Computed values

1. NiPtAl4 (space group P4/mmm): r2SCAN meta-GGA DOS near EF (about ±0.4 eV) 0.399 states/eV per atom, ΔE_mix vs. Fm-3m PtAl2 and Fm-3m NiAl2 5.596 meV per atom
2. rhombohedral CdMg4Te5 (space group #160): PET-MAD-S 1.6 (machine-learned potential) compression modulus 36 GPa
3. SiSe2 (space group I-42d): WC average volume per atom 25.3 A^3/atom; vs expt.: SiSe2 (Ibam): volume 28.25 Å³/atom (diffraction)
4. orthorhombic CaCuLaPd (space group #38): PBEsol+SOC DOS near EF (about ±0.2 eV) 0.701 states/eV per atom, Fermi velocity averaged over the Fermi surface 3.769 10⁵ m/s
5. tetragonal AsP2RbZn4 (space group #123): HSE06 hybrid DFT calculated VBM–CBM gap 0.96 eV
6. orthorhombic In3SSbSe (space group #63): PET-OMAD-S (machine-learned potential) arithmetic mean of the Voigt and Reuss shear moduli 22.50 GPa, Hill-averaged Young's modulus 59.35 GPa, maximum zone-centre phonon frequency ω_max of the modelled cell 223.2 cm-1, Poisson's ratio (Voigt–Reuss–Hill average) 0.319, speed of sound (longitudinal, polycrystalline) 3.615 km s⁻¹, shear sound speed (polycrystalline) 1.863 km s⁻¹
7. trigonal C6NbTi5 (space group #164): GFN1-xTB (tight binding) arithmetic mean of the Voigt and Reuss shear moduli 150.2 GPa, Hill-averaged Young's modulus 379.7 GPa, elastic stiffness c11 465.9 GPa, elastic stiffness c12 158.9 GPa, elastic stiffness c13 179.5 GPa, elastic stiffness c33 442.2 GPa
8. monoclinic AuBaF6K (space group #5): r2SCAN meta-GGA average volume per atom 19.2 A^3/atom
9. rhombohedral Ag2CuSr (space group #160): DFT (PBEsol) E_f -0.09 eV atom⁻¹
10. orthorhombic CuIrW2 (space group #65): r2SCAN meta-GGA electron-phonon interaction constant lambda 0.515, electronic mean free path ℓ at 300 K 6.509 nm
11. tetragonal Pd2TiZn (space group #123): HISS calculated VBM–CBM gap 0.00 eV
12. orthorhombic Ca2FP (space group #59), (001)-plane biaxial strain: +3%: MACE-MPA-0 (machine-learned potential) lowest zone-center optical phonon frequency (negative if imaginary) 80.42 cm-1
13. orthorhombic Ba4CdZn (space group #65), (001)-plane biaxial strain: -3%: r2SCAN+SOC DOS near EF (about ±0.2 eV) 1.013 states/eV per atom, elastic strain energy 8.305 meV per atom, average in-plane stress (tensile positive) -1.017 GPa
14. tetragonal Hf4N4Sc (space group #87): PET-OMat-S (machine-learned potential) E_f -1.68 eV atom⁻¹
15. trigonal CdF6GaIn (space group #149), (0001)-plane biaxial strain: +3.6%: PBE0+SOC calculated VBM–CBM gap 4.20 eV
16. TaNb3AsN3 (space group Pmm2): PET-OMat-S (machine-learned potential) lowest zone-center optical phonon frequency (negative if imaginary) 94.69 cm-1